DFT results

formula, symmetry, system, theory, remark, result, observed
ScOCl, -, "I substituting for Cl in a sheet, 1 in 8", HSE06 hybrid DFT, -, calculated widest gap near the Fermi level 4.592 eV; calculated gap between filled and empty levels 4.592 eV, -
ZrSnS4, P21, -, PET-OMAD-S (machine-learned potential), -, shear modulus (Hill average) 28.41 GPa; Young's modulus (Hill average) 75.38 GPa; Poisson's ratio (Hill average) 0.327; longitudinal speed of sound in a polycrystal 5.020 km/s; transverse speed of sound in a polycrystal 2.547 km/s; elastic Debye temperature 306.2 K, -
AlB2-type B2Zr, -, "Zr-site Au, site fraction 1/8", DFT (PBEsol), -, density of states within about 0.4 eV of the Fermi level 0.164 states/eV per atom, -
orthorhombic CaGeO3 perovskite, -, "(001)-oriented surface, d_slab = 10.5 Å", DFT-LDA, -, electron affinity 4.80 eV, -
intermetallic Y2Pt2Sn, P4/mbm, -, r2SCAN meta-GGA, -, volume 21.9 Å³/atom, -
AsS5Sc6, C2/m, "(010)-oriented surface, d_slab = 5.5 Å", HSE06 hybrid DFT, -, calculated band gap 0.00 eV, -
CuGePS, R3m, "(11-20)-oriented surface, d_slab = 3.7 Å", HISS, -, calculated band gap 2.33 eV, -
GeSSe7Sn3, Cm, -, HSE06+D3(BJ), -, calculated widest gap near the Fermi level 0.953 eV; calculated gap between filled and empty levels 0.953 eV, -
intermetallic MoRh3Zn2, P4/mmm, "(101)-oriented surface, d_slab = 10.9 Å", r²SCAN+SOC, -, work function 4.25 eV, -
ordered In2.5Ga0.5S4, I-4, "neutral H interstitial, 28-site supercell, all Δμ = 0 relative to the elemental phases", MACE-MPA-0 (machine-learned potential), -, formation energy 0.67 eV, -
niobium vanadium carbide (Nb4V2C3), -, "(10-10)-oriented film, ~9 Å slab cut parallel to the {11-20} planes of the hexagonal parent structure", DFT (PBEsol), -, lattice constant a 4.810 Å; lattice constant b 5.258 Å; mean distance to the nearest neighbour 2.045 Å; height between the outermost atoms 7.558 Å, -
intermetallic Mg3NbIr4, P4/mmm, "Mg-site Pb (site 3 of 3), site fraction 1/12", r2SCAN meta-GGA, -, lattice constant a 4.410 Å; lattice constant c 6.286 Å; mean distance from the doped site to its 8 nearest neighbours 2.770 Å; change in volume per atom 1.754 %, -
AsBaFMg, P4/nmm, "(100)-oriented surface, d_slab = 10.9 Å", HSE06 hybrid DFT, -, calculated smallest direct gap 1.973 eV, -
tetradymite-type Sb2SeTe2, R-3m, "Al substituting for Sb, 1 in 14", SCAN+rVV10, -, calculated widest gap near the Fermi level 0.370 eV; calculated gap between filled and empty levels 0.370 eV, "undoped Sb2SeTe2 (R-3m): band gap 0.34 eV (296 K, optical transmission)"
intermetallic Ni3Fe, P63/mmc, "(0001)-oriented surface, d_slab = 8.0 Å", r²SCAN+rVV10, -, magnetic moment 1.32 μB/atom, -
barium strontium silicide (BaSrSi), F-43m, "(110)-oriented surface, d_slab = 10.9 Å", r2SCAN meta-GGA, -, ionization potential 2.63 eV, -
lithium copper silicide (LiCu2Si), Fm-3m, "(110)-oriented surface, d_slab = 6.0 Å", optB88-vdW, -, work function 4.23 eV, -
intermetallic La2AgCu, -, "(110)-oriented film, approx. thickness 8 Å, Mg instead of the outermost Ag", optB88-vdW, -, density of states within about 0.2 eV of the Fermi level 1.173 states/eV per atom, -
Zr5C3Sn2, P-1, "neutral Zr vacancy (site 3 of 3), 30-atom cell", r²SCAN+SOC, -, density of states within about 0.4 eV of the Fermi level 0.315 states/eV per atom, -
FeRh2Pt9, P4/mmm, -, r2SCAN meta-GGA, -, lattice constant a 3.902 Å; lattice constant c 11.70 Å, -
Mn4GeS8, R-3m, "neutral N interstitial, 26-atom cell, from the pure elements", DFT (PBEsol), doubtful, formation energy 1.40 eV, -
PuRu, Pm-3m, "(110) surface, 9.4 Å film", mBEEF, doubtful, magnetic moment 2.25 μB/atom, -
O5SiSr3, P4/ncc, "Sr-site Ag (6-fold site), site fraction 1/12", r2SCAN meta-GGA, -, net spin moment of the cell 1 μB; largest spin moment on one atom 0.358 μB, -
B2Ca3GePd9, P-3m1, "B-site Al, site fraction 1/4", r²SCAN+SOC, -, density of states within about 0.4 eV of the Fermi level 0.318 states/eV per atom, -